Benchmark for C4H4N6O5 (P21/c)

Band gap. Calculations give 2.44 eV with HSE06+D3, 1.18 eV with rVV10, 1.50 eV with r²SCAN+rVV10, 1.57 eV with MS-B86bl, 1.57 eV with r²SCAN+D4, 1.34 eV with DFT-LDA, 1.53 eV with r²SCAN+D3(BJ) and 2.85 eV with HISS+SOC. Measurements give 2.45 eV (optical gap, 295 K, optical absorption edge).

Volume. Calculations give 9.487 Å³/atom with r²SCAN+D3(BJ), 9.577 Å³/atom with rVV10, 9.32 Å³/atom with r²SCAN+rVV10, 9.56 Å³/atom with SevenNet-l3i5+D3(BJ) (machine-learned potential) and 9.723 Å³/atom with HSE06+D3. Measurements give 9.84 Å³/atom (294 K, diffraction).